Simulation summary

## ScTaH2 (Pmmm)
SCAN results
density of states within about 0.2 eV of the Fermi level: 0.308 states/eV per atom
mean Fermi velocity: 3.974 10⁵ m/s

## orthorhombic ZnGeN₂ (Pna2₁, no. 33), +3% biaxial strain in the (001) plane
PET-OMAD-S (machine-learned potential) results
volume: 11.8 Å³ per atom
observed: unstrained ZnGeN2 (Pna21): volume = 11.40 Å³/atom (diffraction)

## Fe₂ZnSe₄ (Fd-3m, no. 227), spins ferromagnetic
DFT-PBE results
lattice constant a: 10.23 Å
density: 6.109 g/cm³
mean distance to the nearest neighbour: 2.429 Å

## YFe5Al7 (Imm2)
DFT-PBE results
net moment: 0.65 μB per atom
observed: YFe5Al7 (I4/mmm): saturation moment per atom = 0.446 μB (iron magnetization per formula unit)

## Ti3ZrO8 (P-4m2), on the lattice of Hf3ZrO8
PBE0 results
computed band gap: 4.12 eV

## BiSbSeTe₂, nanosheet, on the lattice of InSbSeTe2
rSCAN results
computed band gap: 1.03 eV

## CuCo2O4 (Fd-3m), +0.8% biaxial strain in the (001) plane
PET-OMat-S (machine-learned potential) results
volume: 9.6 Å³ per atom

## SnO (Pmn21)
PBE+D3(BJ) results
lattice constant a: 3.351 Å
lattice constant b: 5.723 Å
lattice constant c: 3.867 Å
density: 6.032 g/cm³
mean distance to the nearest neighbour: 2.153 Å
shortest distance from O to its first shell of neighbours: 2.153 Å
observed: SnO (cubic or tetragonal): density = 6.446 g/cm³

## PdCo₂ (P-3m1, no. 164)
MACE-MPA-0 (machine-learned potential) results
remark: without LO-TO splitting
top optical phonon: 251 cm⁻¹

## Cs5LiS6 (Amm2)
DFT-PBE results
mean electron mass: 0.96 electron masses

## rock-salt CdO
HSE03 results
computed band gap: 0.70 eV
observed: band gap = 0.84 eV (rocksalt, 300 K, indirect)

## fluorite TiO₂
MACE-MPA-0 (machine-learned potential) results
energy of formation: -2.93 eV per atom
observed: TiO2 (phase not stated): formation enthalpy = -939.7 kJ/mol (298.15 K)

## rutile-type FeF₂, on the lattice of MnF2
DFT-PBEsol results
largest spin moment on one atom: 3.507 μB
observed: unstrained FeF2 (P42/mnm): ordered moment = 4 μB (for Fe, 23 K)

## ordered MoSe₁.₅Te₀.₅ (P3m1, no. 156), +1.2% uniaxial strain along [11-20]
hybrid DFT (HSE06) results
computed smallest direct gap: 1.465 eV
observed: MoSe1.5Te0.5 (alloy, P63/mmc): optical gap = 1.42 eV (1 layer, photoluminescence peak)

## GeSb₂Te₄, nanosheet, +2% uniaxial strain along a shortest lattice vector
hybrid DFT (HSE06) results
remark: doubtful: the step to a band edge, which was taken from another method's bands, may not hold here
ionization potential: 4.76 eV

## Sn₃Sr₂BaO₉ (P4/mmm, no. 123), +1.6% uniaxial strain along [110]
DFT-PBEsol results
energy relative to the unstrained cell: 2.315 meV/atom
uniaxial stress, positive in tension: 3.592 GPa

## Fe₂As (P4/nmm, no. 129), spins alternating (100) planes
DFT-PBEsol results
computed band gap: 0.00 eV
observed: Fe2As (P4/nmm): band gap = 0 eV (metallic, no gap)

## geikielite (TiMgO₃) (R-3, no. 148), at 10 GPa
PET-MAD-S 1.6 (machine-learned potential) results
volume: 9.7 Å³ per atom
observed: TiMgO3 (R-3) at ambient pressure: volume = 10.25 Å³/atom (diffraction)

## S (Pmma, no. 51)
MACE-MPA-0 (machine-learned potential) results
remark: doubtful: it relaxed to a cell whose proportions differ from the given one's by over 8%
volume: 22.9 Å³ per atom
observed: S (Fddd): volume = 25.32 Å³/atom (diffraction)

## ordered PtGe₀.₂₅Si₀.₇₅ (Pm, no. 6), -1.2% biaxial strain in the (100) plane
DFT (r2SCAN) results
longest distance from Pt to its first shell of neighbours: 3.047 Å
strain normal to the (100) plane: 1.235 %

## ordered CdI₁.₅Cl₀.₅ (R-3m, no. 166), +1.6% biaxial strain in the (0001) plane, other dimensions held
HSE06@PBE results
computed band gap: 2.78 eV

## TiSiO₄ (Pmma, no. 51), +2.25% biaxial strain in the (001) plane
PET-OMat-S (machine-learned potential) results
energy relative to the unstrained cell: 5.698 meV/atom
mean in-plane stress, positive in tension: 1.952 GPa

## ordered EuS₀.₅Te₀.₅ (P4/mmm, no. 123)
MACE-MPA-0 (machine-learned potential) results
volume: 30.5 Å³ per atom

## HfWC2 (P3m1)
DFT-PBE results
computed band gap: 0.00 eV

## Sn₂Ag₃Li₃ (R3m, no. 160), -1% uniaxial strain along [1-100]
PBE+D3 results
density of states within about 0.2 eV of the Fermi level: 0.249 states/eV per atom

## PbZrS₂Se₂, nanosheet
hybrid DFT (HSE06) results
computed band gap: 0.00 eV

## α-Sr2VO4 (I4/mmm)
DFT (LDA) results
remark: doubtful: it includes the strain energy of another functional's geometry
energy of formation: -3.17 eV per atom

## MgPbSeTe (P3m1, no. 156)
PET-OMat-S (machine-learned potential) results
elastic constant C44: 1.45 GPa
Poisson's ratio (Hill average): 0.462
longitudinal speed of sound in a polycrystal: 2.692 km/s
transverse speed of sound in a polycrystal: 0.716 km/s
elastic Debye temperature: 72.68 K

## K4ZnBiAs (R3m), -1% biaxial strain in the (10-10) plane
DFT (r2SCAN) results
volume: 40.0 Å³ per atom

## ZrS₂ (Pca2₁, no. 29)
GW (G0W0 from PBEsol) results
computed band gap: 1.69 eV
observed: ZrS2 (phase not stated): band gap = 1.68 eV (single crystal, 298 K, indirect, E perpendicular to c, optical transmission)

## α-Ga₂O₃ (R-3c, no. 167), +0.5% biaxial strain in the (0001) plane
DFT-PBE results
computed band gap: 2.26 eV
observed: unstrained Ga2O3 (α, corundum, R-3c): band gap = 5.1 eV

## ordered Si₂.₅Ge₀.₅C₂ (I-4, no. 82), -0.5% biaxial strain in the (001) plane
DFT-PBE results
strain normal to the (001) plane: 0.327 %